First-principles data

compound	symmetry	system	method	remark	result	experiment
Cu2TiSe2Te	Imm2	+3% biaxial strain in the (001) plane	DFT-PBEsol	-	volume 23.1 Å³ per atom	-
gallium vanadate	No. 13	-	PET-OMAD-S (machine-learned potential)	-	volume 9.6 Å³ per atom	-
intermetallic RhCo	No. 221	-	vdW-DF-cx	doubtful: it includes the strain energy of another functional's geometry	energy relative to the C2/m structure 140.8 meV/atom	-
wurtzite ZnS	P63mc	-	DFT-r2SCAN	without LO-TO splitting	highest zone-center phonon 343 cm⁻¹	ZnS (F-43m): highest zone-centre phonon = 276.9 cm⁻¹ (inelastic neutron scattering at room temperature)
chalcopyrite copper gallium sulfide	No. 122	-	OFR2	-	theoretical smallest direct gap 0.895 eV	band gap = 2.5 eV (chalcopyrite, 298 K)
calcium palladium antimonide (CaPdSb)	No. 194	-	DFT-HSE06	-	density of states within about 0.2 eV of the Fermi level 0.646 states/eV per atom	-
dinickel boride	No. 71	at 4 GPa	DFT-r2SCAN	-	volume 9.2 Å³ per atom	Ni2B (I4/mcm) at ambient pressure: volume = 8.82 Å³/atom (diffraction)
ZrMnGe	I4/mmm	+0.75% uniaxial strain along [001]	SCAN	-	magnetic moment 0.81 μB per atom	-
Sr2Pd4As3Pb	P-4m2	-	DFT-r2SCAN	-	volume 21.2 Å³ per atom	-
intermetallic Ti₃NbRu₂	No. 123	on the lattice of Ti3NbCo2	DFT-r2SCAN	-	elastic constant C33 338.4 GPa; elastic constant C44 102.2 GPa; Poisson's ratio (Hill average) 0.315; longitudinal speed of sound in a polycrystal 6.716 km/s; transverse speed of sound in a polycrystal 3.488 km/s; elastic Debye temperature 477.8 K	-
Zn₃SiSe₂F₆	No. 164	-	HSE06+D3	-	theoretical band gap 4.15 eV	-
Mg₄MnCd₃S₄Te₄	No. 8	+1.5% uniaxial strain along [010]	DFT-PBEsol	-	hole mass (harmonic mean over directions) 0.421 m_e; largest spin moment on one atom 4.213 μB; energy relative to the unstrained cell 0.770 meV/atom; uniaxial stress, positive in tension 0.601 GPa	-
Pd2Si	P63/mmc	at 10 GPa	DFT-r2SCAN	-	density of states within about 0.2 eV of the Fermi level 0.394 states/eV per atom	-
C₂H₉N₄S₄P	No. 9	-	rVV10	doubtful	hole mass (harmonic mean over directions) 2.567 m_e	-
zinc copper oxide (Zn₇CuO₈)	No. 123	-2% biaxial strain in the (110) plane	SevenNet-l3i5 (machine-learned potential)	-	volume 9.9 Å³ per atom	-
MgZnTe2O8	P2	-	DFT-PBEsol	-	static dielectric constant 12.2	-
cesium lanthanum indium chloride (CsLaIn₂Cl₆)	No. 146	-	AM05	-	volume 38.4 Å³ per atom	-
SiGe3N4O2	P1	-	GW (G₀W₀@HSE06)	-	theoretical band gap 6.07 eV	-
ordered Mg₀.₅Zn₀.₅O	No. 8	-	PBEsol+D3	doubtful	hole mass (harmonic mean over directions) 0.887 m_e	-
TaWCN	P3m1	-	DFT-PBEsol	-	volume 10.6 Å³ per atom	-
intermetallic Mo₄Ru₆CoNi	No. 8	+1.5% uniaxial strain along [001]	optB88-vdW	-	density of states within about 0.4 eV of the Fermi level 1.053 states/eV per atom	-
ZrSiS	P4/nmm	-3% biaxial strain in the (110) plane, other dimensions held	DFT-PBEsol	-	lowest optical phonon at the zone centre (negative if imaginary) 138.5 cm⁻¹	-
Bi2Sb2Se3	R-3m	-	rev-vdW-DF2	-	density 7.205 g/cm³; mean distance to the nearest neighbour 2.931 Å; lattice constant a 4.239 Å; lattice constant c 39.92 Å; mean distance from the Se site to its first shell of neighbours 2.995 Å	-
BaRu2Sb2	I4/mmm	-	DFT (LDA)	-	volume 23.1 Å³ per atom	-
La₂SbSe	No. 123	-	TM	-	density of states within about 0.4 eV of the Fermi level 0.444 states/eV per atom	-
barium tantalum sulfide (BaTa₂S₆)	No. 12	-1% biaxial strain in the (100) plane	DFT-HSE06	-	theoretical band gap 2.01 eV	-
cobalt sulfide (Co₂S)	No. 63	at 4 GPa	r2SCAN+D3(BJ)	-	density of states within about 0.2 eV of the Fermi level 0.822 states/eV per atom	-
cobalt carbodiimide	No. 194	-	DFT-PBEsol	-	density of states within about 0.2 eV of the Fermi level 0.360 states/eV per atom; shear modulus (Hill average) 72.76 GPa; Young's modulus (Hill average) 193.7 GPa; elastic constant C11 232.4 GPa; elastic constant C12 99.41 GPa; elastic constant C13 173.1 GPa	-
lead titanium oxide (PbTi₃O₇)	No. 11	-2% uniaxial strain along [100]	DFT-PBEsol	-	energy relative to the unstrained cell 2.837 meV/atom; uniaxial stress, positive in tension -3.691 GPa	-
ScIn2Ga2N5	Immm	-	DFT-PBEsol	-	bulk modulus 201 GPa	-
Co2NiIn	P4/mmm	-	HSEsol	-	density of states within about 0.2 eV of the Fermi level 0.311 states/eV per atom; spin polarisation near the Fermi level -12.15 %; largest spin moment on one atom 2.183 μB	-
barium titanium ruthenium oxide (Ba₄TiRu₃O₁₂)	No. 166	at 7.5 GPa	DFT-PBEsol	-	theoretical band gap 0.00 eV	-